{"formula": "Tl8Al", "sg": "I4/mmm, no. 139", "xc": "GGA-PBEsol", "volume [Å³/atom]": 27.5}
{"formula": "InSe", "case": "sheet, +0.8% uniaxial strain along a shortest lattice vector", "xc": "PBE0@PBE", "theoretical smallest direct gap [eV]": 2.879}
{"formula": "Hf2CBi", "sg": "P6_3/mmc, no. 194", "xc": "SevenNet-0 (machine-learned potential)", "volume [Å³/atom]": 18.3}
{"formula": "Al2Ga2S5Se", "sg": "C2", "case": "+0.75% biaxial strain in the (001) plane", "xc": "HSE06", "volume [Å³/atom]": 18.3}
{"formula": "Rb3KIn4Bi4H4", "sg": "R3m, no. 160", "xc": "mBEEF", "theoretical band gap [eV]": 0.00}
{"formula": "Pb3SnS4", "sg": "Cmmm, no. 65", "xc": "r²SCAN", "theoretical smallest direct gap [eV]": 0.152}
{"formula": "In5P2N2Sb", "sg": "C2", "xc": "GAM", "energy of formation [eV/atom]": 0.23}
{"formula": "Cu7Fe", "sg": "Fm-3m, no. 225", "xc": "PBEsol+DMFT", "remark": "not the ground state", "largest lasting moment of a d shell in the paramagnet [μB]": 2.341, "largest instantaneous moment of a d shell [μB]": 2.554}
{"formula": "Zr2Mo2CrC5", "sg": "R3m", "case": "+2% uniaxial strain along [0001]", "xc": "GGA-PBEsol", "net moment [μB/atom]": 0.18}
{"formula": "K2CuCoH6", "sg": "P-3m1", "xc": "N12-SX", "theoretical smallest direct gap [eV]": 2.616}
{"formula": "UCoP2", "sg": "P4/nmm, no. 129", "case": "uniaxial strain ∥ [001]: +3%", "xc": "r²SCAN", "remark": "doubtful", "energy relative to the unstrained cell [meV/atom]": 7.218, "uniaxial stress, positive in tension [GPa]": 4.829}
{"formula": "Nb8Mn", "sg": "I4/mmm, no. 139", "xc": "rMS-RPBEl", "density of states within about 0.2 eV of the Fermi level [states/eV per atom]": 1.167}
{"formula": "MnS2 (manganese disulfide)", "sg": "P4_2/mnm, no. 136", "xc": "r2SCAN+SOC", "density of states within about 0.2 eV of the Fermi level [states/eV per atom]": 0.370, "largest spin moment on one atom [μB]": 2.666, "largest orbital moment on one atom, in size [μB]": 0.003, "observed": "MnS2 (Pa-3): ordered moment 5 μB (for Mn, 4.2 K)"}
{"formula": "Mg4Te2I3Br", "sg": "Cm, no. 8", "xc": "r2SCAN+D3(BJ)-ATM", "volume [Å³/atom]": 30.3}
{"formula": "ScGe2BiTe5", "sg": "R3m, no. 160", "xc": "HSE06", "theoretical smallest direct gap [eV]": 0.726}
{"formula": "Nb5VCoAu", "sg": "Pmm2", "xc": "r²SCAN", "volume [Å³/atom]": 16.4}
{"formula": "Pd3FePt4", "sg": "P4/mmm", "xc": "HISS", "density of states within about 0.2 eV of the Fermi level [states/eV per atom]": 0.481, "spin polarisation near the Fermi level [%]": 40.02, "largest spin moment on one atom [μB]": 3.533}
{"formula": "In7NAs6", "sg": "R3m, no. 160", "case": "+0.8% (0001) biaxial strain", "xc": "r²SCAN", "volume [Å³/atom]": 26.9}
{"formula": "Pb2MgSi2O7", "sg": "P-42_1m, no. 113", "xc": "GGA-PBEsol", "remark": "without LO-TO splitting", "top optical phonon [cm-1]": 1027}
{"formula": "alpha-cristobalite silicon dioxide", "xc": "rigid-ion Morse (force field)", "volume [Å³/atom]": 13.3, "observed": "volume 14.40 Å³/atom (338 K, diffraction)"}
{"formula": "Sb2SSeTe", "sg": "C2/m", "xc": "PBEsol+D3", "energy of formation [eV/atom]": -0.30}
{"formula": "In4AlP2Sb3", "sg": "Imm2, no. 44", "xc": "B1WC", "theoretical band gap [eV]": 0.63}
{"formula": "Co2Ni2Cu3", "sg": "Imm2, no. 44", "xc": "r²SCAN", "net moment [μB/atom]": 0.69}
{"formula": "Ni4Cu3In3", "sg": "P2/m, no. 10", "xc": "BLYP", "density of states within about 0.2 eV of the Fermi level [states/eV per atom]": 0.607}
{"formula": "Ba4Bi2Se", "sg": "I4/mmm, no. 139", "xc": "vdW-DF-cx", "lowest optical phonon at the zone centre (negative if imaginary) [cm⁻¹]": -29.67}
{"formula": "MgZrNi2", "sg": "P4/mmm", "case": "P4/mmm order with 33% unlike pairs", "xc": "EAM (force field)", "energy relative to the Fm-3m order [meV/atom]": -95.00}
{"formula": "AgBC4PN3", "sg": "R3m, no. 160", "case": "uniaxial strain ∥ [11-20]: +1.2%", "xc": "PET-OMat-S (machine-learned potential)", "energy relative to the unstrained cell [meV/atom]": 0.004, "uniaxial stress, positive in tension [GPa]": 0.082}
{"formula": "Cs2LiRuC6N6", "sg": "Fm-3m, no. 225", "xc": "GGA-PBEsol", "density of states within about 0.4 eV of the Fermi level [states/eV per atom]": 0.335, "spin polarisation near the Fermi level [%]": -43.81, "largest spin moment on one atom [μB]": 0.639}
{"formula": "CrV2CN2", "sg": "Fmmm, no. 69", "case": "+0.5% (001) biaxial strain", "xc": "PBEsol+DMFT", "largest lasting moment of a d shell in the paramagnet [μB]": 0.887, "largest instantaneous moment of a d shell [μB]": 2.057, "mass enhancement of the quasiparticles": 1.720}
{"formula": "L10-ordered MnGa", "case": "uniaxial strain ∥ [110]: +3%", "xc": "PET-OMat-S (machine-learned potential)", "remark": "not the ground state; doubtful: it relaxed to a cell whose proportions differ from the given one's by over 8%", "volume [Å³/atom]": 13.6}
{"formula": "LaGdNi4Ga2", "sg": "P-6m2, no. 187", "xc": "GGA-PBEsol", "elastic constant C13 [GPa]": 56.47, "elastic constant C33 [GPa]": 109.9, "elastic constant C44 [GPa]": 26.68, "largest spin moment on one atom [μB]": 6.895, "Poisson's ratio (Hill average)": 0.320, "longitudinal speed of sound in a polycrystal [km/s]": 4.178}
{"formula": "AlBiTe", "sg": "Pnma, no. 62", "xc": "HSE06", "theoretical smallest direct gap [eV]": 1.592, "median energy of the optical transitions [eV]": 3.836}